Compound; Symmetry; Case; observed; Functional; Result
Mg5ZnO6; C2/m; -; -; PBE; "lattice constant a 9.994 Å; lattice constant b 3.016 Å; lattice constant c 8.521 Å"
SnGeSiN4; Pm; -; -; PBEsol; "lattice constant a 8.008 Å; lattice constant b 3.127 Å; lattice constant c 8.048 Å"
CsCNS; Pnma; -; a = 7.978, b = 6.332, c = 8.332 Å (diffraction, on the paper's own axes), density 2.98 g/cm³ (orthorhombic); r2SCAN; "lattice constant a 8.040 Å; lattice constant b 6.301 Å; lattice constant c 8.412 Å; density 2.977 g/cm³; mean distance to the nearest neighbour 1.793 Å; shortest distance between two atoms 1.185 Å"
LiBSiO4; I-4; B-site Sn (Sn(B)), 1 out of 5; -; r2SCAN; "lattice constant a 4.459 Å; lattice constant c 7.346 Å; mean distance from the doped site to its 4 nearest neighbours 2.053 Å; change in volume per atom 10.95 %"
ordered Si2.25Ge0.75N4; P1; -; -; PBEsol; "lattice constant a 5.707 Å; lattice constant b 7.878 Å; lattice constant c 7.897 Å"
hP12-WB2; -; -; a = 2.986, c = 13.887 Å (polycrystal, Guinier X-ray powder diffraction); PBEsol; "lattice constant a 3.004 Å; lattice constant c 13.94 Å"
B1 InN; -; -; InN (P63mc): density 6.81 g/cm³ (298 K); PBE; "lattice constant a 4.708 Å; density 8.198 g/cm³; mean distance to the nearest neighbour 2.354 Å; mean distance from In to its 6 nearest neighbours 2.354 Å"
Zr3Si3N8; R3; Si-site B (B(Si)), 1 out of 6; -; PBE; "lattice constant a 9.241 Å; lattice constant c 6.526 Å; mean distance from the doped site to its 4 nearest neighbours 1.728 Å; change in volume per atom -1.220 %"
Pb4Sb; P-1; Pb-site In (In(Pb)) (next to 10 Pb and 2 Sb), 1 out of 28; -; PBE; "lattice constant a 3.640 Å; lattice constant b 6.298 Å; lattice constant c 7.389 Å; change in volume per atom 0.050 %"
ordered Sn0.125Ge0.625Si0.25; P3m1; Sn-site P (P(Sn)), 1 out of 4; -; PBE; "lattice constant a 4.063 Å; lattice constant c 13.38 Å; mean distance from the doped site to its 4 nearest neighbours 2.452 Å; change in volume per atom -1.730 %"
SnSi2CGe2; Cm; -; -; r2SCAN; "lattice constant a 16.66 Å; lattice constant b 3.732 Å; lattice constant c 7.607 Å; β of the conventional cell 103.0 °"
Ba2YInSe5; Cmc2_1; -; a = 4.252, b = 18.74, c = 13.271 Å (153 K, diffraction, on the paper's own axes); r2SCAN; "lattice constant a 4.289 Å; lattice constant b 19.00 Å; lattice constant c 13.43 Å; density 5.301 g/cm³; mean distance to the nearest neighbour 2.813 Å; mean distance from In to its 4 nearest neighbours 2.617 Å"